Calculated properties

Task: estimate the r²SCAN result for NaCoGeO4 (Cmc21).
Answer: density 5.57 g/cc and atomisation energy per atom 4.58 eV/atom

Q: What does PBE give for V4Mo3Sn (#229)?
A: The G-modulus is 89 GPa and the elastic modulus (E) is 234 GPa.

Q: What does PBE give for NiS2 (#14)?
A: The total magnetic moment per atom is 0.00 μB per atom.

Task: estimate the r²SCAN result for BaLaNiO4 (#123).
Answer: density 6.75 g/cc, energy above the convex hull of competing phases 52 meV/atom, atomisation energy per atom 5.69 eV/atom and DOS at the Fermi level 0.13 per eV per atom

Task: estimate the r²SCAN result for BaSb2O4 (#15).
Answer: ΔEf -1.91 eV/atom

Task: estimate the r2SCAN+rVV10 result for RbAgBr2 (#63).
Answer: density 4.79 g/cc and atomisation energy per atom 2.95 eV/atom

Task: estimate the r2SCAN+rVV10 result for V2O5 (#46).
Answer: volume per atom 13.4 Å³ per atom
Measurements on V2O5 (Pmmn) find a volume of 12.65 Å³/atom (diffraction).

Task: estimate the r2SCAN+rVV10 result for Pd2IBrCl2 (#7).
Answer: calculated minimum vertical gap of the isolated monolayer minus its band gap 0.07 eV, IP of the freestanding monolayer 6.18 eV, vacuum potential step across an isolated monolayer 1.04 eV, calculated band gap shift of the free-standing single layer relative to the bulk 0.48 eV and net magnetic moment per unit area of a freestanding monolayer 0 μB per nm²

Q: What does HSE06 give for NiP2 (#148)?
A: The calculated minimum direct band gap is 1.37 eV.
Measurements on NiP2 (C2/c) find an optical gap of 0.73 eV (300 K, direct).

Task: estimate the r2SCAN+U+rVV10 result for MnNbBr6 (#149).
Answer: calculated minimum direct band gap 0.24 eV

Task: estimate the HSE06 result for Rb4LiAgO4 (#12).
Answer: ΔEf -0.89 eV/atom

Task: estimate the PBE result for Hf2Cr3Fe (#166).
Answer: bulk modulus 187 GPa

Q: What does PBE give for Ca2CoSnO6 (#14)?
A: The total magnetic moment per atom is 0.00 μB per atom.

Task: estimate the PBE result for SnB2O3F2 (#157).
Answer: volume per atom 11.2 Å³ per atom

Task: estimate the HSE06+D3 result for LuOF (R-3m).
Answer: ΔEf -4.03 eV/atom

Task: estimate the PBE result for YCu2O4 (#15).
Answer: maximum on-site magnetic moment 0.40 Bohr magnetons, μ0M 0.00 T, modulus of the electron spin polarization P(EF) 0.0 % and E(lowest non-FM order) − E(FM) -1 meV per magnetic atom

Task: estimate the r2SCAN+rVV10 result for Cs2LiThBr6 (R-3m).
Answer: ΔEf -1.86 eV/atom

Task: estimate the r²SCAN result for Li2S (#189).
Answer: density 1.78 g/cc, energy above the convex hull of competing phases 73 meV/atom and atomisation energy per atom 3.47 eV/atom
As measured, Li2S (Fm-3m) has a density of 1.66 g/cm³ (given as specific gravity) and a cohesive energy of 3.59 eV per atom (heats of formation).

Task: estimate the r2SCAN+U result for NiFe3O5F (#33).
Answer: calculated minimum direct band gap 2.37 eV

Q: What does PBE give for V3RhB4 (#47)?
A: The total magnetic moment per atom is 0.00 μB per atom.

Task: estimate the r2SCAN+rVV10 result for CsV2HS2 (#164).
Answer: volume per atom 18.5 Å³ per atom

Task: estimate the HSEsol result for Al7Se10 (#155).
Answer: calculated bandgap energy 2.97 eV

Task: estimate the r²SCAN result for LaPdO3 (#62).
Answer: density 7.49 g/cc, energy above the convex hull of competing phases 41 meV/atom, atomisation energy per atom 5.46 eV/atom and DOS at the Fermi level 0.35 per eV per atom

Task: estimate the r2SCAN+U result for CsCoF4 (#51).
Answer: maximum on-site magnetic moment 3.07 Bohr magnetons, μ0M 0.00 T and E(lowest non-FM order) − E(FM) -113 meV per magnetic atom